Simulation summary

## rutile germanium(IV) oxide
r2SCAN results
lowest q = 0 optical phonon frequency ν_opt (minus sign if imaginary): 167.3 cm⁻¹
⟨ε∞⟩: 4.008
long-wavelength refractive index n∞ averaged over polarisation directions: 2.002
experiment: electronic permittivity 4.4 (along c), refractive index 2.05 (tetragonal, rutile)

## hexagonal W3NbS8 (P-6m2, No. 187), ε_biax = -3% in the (0001) plane
PBE+D3(BJ) results
lattice constant a: 3.092 Å
unit cell dimension c: 24.30 Å
density: 7.432 g/cm³
mean nearest-neighbour distance: 2.402 Å
shortest Nb–X distance (X in the first shell): 2.425 Å
longest Nb bond length in the first coordination shell: 2.425 Å

## trigonal ordered GaTe0.25Se0.5S0.25 (P3m1, No. 156), ε_biax = +3% in the (0001) plane
HSE06 results
remark: doubtful: the step to a band edge, which was taken from another method's bands, may not hold here
theoretical lowest direct band-gap energy E_dir: 0.795 eV

## cubic GaIrCu2 (Fm-3m, No. 225)
PET-OMat-S (machine-learned potential) results
ΔEf: 0.0 eV atom⁻¹

## NbZrTi2Si4 (Pmmm)
PBEsol results
ΔEf: -0.5 eV atom⁻¹

## rhombohedral ordered Sb1.5P2As0.5Ga (R3m, No. 160)
PBE results
density: 3.991 g/cm³
mean nearest-neighbour distance: 2.506 Å
lattice constant a: 3.863 Å
unit cell dimension c: 67.94 Å
average of the 4 shortest interatomic distances from the Sb site: 2.937 Å

## AgCrSeTe (R3m), +3% biaxial strain in the (0001) plane, other dimensions held
PBEsol results
largest atomic spin magnetic moment: 3.020 μ_B
mean biaxial stress (tension positive): 3.464 GPa

## tetragonal titanium(IV) oxide (P42/nmc, No. 137)
PBEsol0 results
theoretical lowest direct band-gap energy E_dir: 4.764 eV
experiment: TiO2 (anatase, I41/amd): smallest direct gap 3.5 eV

## monoclinic AgCo6W3Nb3 (Cm, No. 8), +6.75% shear, axes [010] and [001]
PBEsol results
mean density of states in a window of roughly ±0.4 eV centred on EF: 1.106 states/eV per atom
energy difference ΔE with respect to the unstrained lattice: 18.51 meV/atom
shearing stress: 6.529 GPa

## monoclinic ordered Ge0.25Si0.75 (Cm, No. 8), uniaxially strained by +0.75% along [100]
GFN1-xTB (tight binding) results
me*: 0.38 m_0

## L10 ZnPt, ε_biax = +1% in the (001) plane
PBE results
lowest q = 0 optical phonon frequency ν_opt (minus sign if imaginary): 151.1 cm⁻¹

## trigonal V6PN2 (P-31m, No. 162)
PBEsol results
lowest q = 0 optical phonon frequency ν_opt (minus sign if imaginary): 123.5 cm⁻¹

## KNaH2 (P4/mmm), +3% shear strain between [110] and [001]
LDA results
energy difference ΔE with respect to the unstrained lattice: 0.695 meV/atom
shearing stress: 0.434 GPa

## orthorhombic MoW2O9 (Cmmm, No. 65)
PBE results
remark: doubtful: the gap is so narrow that the bands may be inverted
me*: 0.23 m_0

## gallium monoselenide, nanosheet
r²SCAN+D3(BJ) results
theoretical E_gap: 2.6 eV

## tetragonal CuLi4F5 (I4/mmm, No. 139)
SevenNet-l3i5 (machine-learned potential) results
ΔEf: -2.5 eV atom⁻¹

## Ti4SSe7 (P3m1)
GFN1-xTB (tight binding) results
remark: doubtful: it relaxed to a cell whose proportions differ from the given one's by over 8%
theoretical E_gap: 0.0 eV

## cubic Sn3Sb2 (Pn-3m, No. 224), ε_biax = +1% in the (001) plane
PBEsol results
remark: doubtful: the k-mesh, or the interpolation on it, may be too coarse
mean density of states in a window of roughly ±0.2 eV centred on EF: 0.319 states/eV per atom

## rhombohedral AlBNAs (R3m, No. 160), ε_biax = -2.25% in the (0001) plane
r2SCAN results
energy difference ΔE with respect to the unstrained lattice: 17.49 meV/atom
mean biaxial stress (tension positive): -10.44 GPa

## tetragonal Zr2Ba2N3F3 (P4mm, No. 99), (001) plane strained biaxially by -1.5%, remaining dimensions unchanged
PET-OMAD-S (machine-learned potential) results
energy difference ΔE with respect to the unstrained lattice: 6.300 meV/atom
mean biaxial stress (tension positive): -4.194 GPa

## Al2SbAs (P-4m2)
SevenNet-0 (machine-learned potential) results
lowest q = 0 optical phonon frequency ν_opt (minus sign if imaginary): 87.62 cm⁻¹

## hexagonal PbSc2CdO6 (P-6m2, No. 187)
MACE-MPA-0 (machine-learned potential) results
volume per atom: 14 Å³/atom

## tetragonal Co8NbTi3 (P-4m2, No. 115)
PET-OMat-S (machine-learned potential) results
lowest q = 0 optical phonon frequency ν_opt (minus sign if imaginary): 35.52 cm⁻¹

## GeSi3O8 (P3m1)
r²SCAN+rVV10 results
ΔEf: -2.7 eV atom⁻¹